Calculated properties

crystal  symmetry  system  functional  remark  calculated band gap [eV]  lab value
Sr-Mg-Al compound SrMgAl4  P6/mmm  (10-10) face, slab thickness = 8.0 Å  HSEsol  -  0.00  -
SrPtO3  R-3  -  DFT-HSE06  -  3.07  -
yttrium iron fluoride (YFeF6)  C2/m  (100) face, slab thickness = 7.9 Å  HISS  -  3.71  -
Hf4NbC2N3  I4mm  (110) face, slab thickness = 6.8 Å  DFT-HSE06  -  0.00  -
ordered Mg0.75Zn0.25Ga  Immm  (100) face, slab thickness = 4.5 Å  DFT-HSE06  -  0.00  -
lanthanum titanium nitride (La3Ti2N6)  I4/mmm  (101) face, slab thickness = 3.9 Å  DFT-r2SCAN  -  0.00  -
InGa2B2P5  R3m  (11-20) face, slab thickness = 5.4 Å  DFT-HSE06  doubtful: the cells may differ in a second way, such as a distortion that only some of them made, so their differences needn't come from the stated change  0.55  -
stannite Ag2CdGeSe4  -  -  DFT-PBEsol  -  0.00  -
strontium vanadium zinc fluoride (SrVZnF6)  P312  (11-20) face, slab thickness = 10.8 Å  DFT-HSE06  -  2.65  -
Y-Hf-Ru compound YHf4Ru5  P4/mmm  (110) face, slab thickness = 9.1 Å  DFT-PBEsol  -  0.00  -
ScAlN2  -  (001) film, about 8 Å thick ({100} on the underlying cubic axes)  DFT-PBEsol  -  0.70  -
Cs2PuO2Cl4 (dicesium plutonyl tetrachloride)  C2/m  (001) face, slab thickness = 17.7 Å  DFT-HSE06  -  2.93  -
SrHgO2  R-3m  (10-10) surface, 11.0 Å film  DFT-r2SCAN  -  0.00  -
Ni-Cu-Sn compound NiCu2Sn4  C2/m  (001) face, slab thickness = 15.4 Å  DFT-PBEsol  -  0.00  -
magnesium cobalt copper oxide (MgCoCuO3)  Pmn21  -  DFT (LDA)  -  0.00  -
Au-Ag-Ga compound Au2Ag7Ga2  C2/m  (010) face, slab thickness = 8.0 Å  HSEsol  -  0.00  -
cesium silver gold oxide (Cs6AgAuO2)  P-6m2  -  SCAN  -  1.63  -
ordered MnAlSi0.25Ge0.75  I4mm  -  DFT-r2SCAN  -  0.00  -
ScVO4 (scandium orthovanadate)  P2/c  (010) face, slab thickness = 15.6 Å  MS1  -  2.49  bulk ScVO4 (I41/amd): optical gap = 3.49 eV (77 K, lowest band of the luminescence excitation spectrum)
ordered CaCuP0.5As0.5  P-6m2  (11-20) face, slab thickness = 8.1 Å  DFT-HSE06  -  1.35  -
tungsten molybdenum silicide (WMo4Si3)  I4/mcm  (101) face, slab thickness = 8.7 Å  DFT-PBEsol  -  0.00  -
RuB (ruthenium monoboride)  Immm  (010) face, slab thickness = 12.3 Å  DFT-HSE06  -  0.00  -
double perovskite MgLa2ZrO6  -  (010) face, slab thickness = 11.5 Å  DFT-HSE06  -  4.72  -
ilmenite-type calcium tin oxide  -  -  HISS+SOC  -  5.82  band gap = 4.4 eV (powder, optical absorption)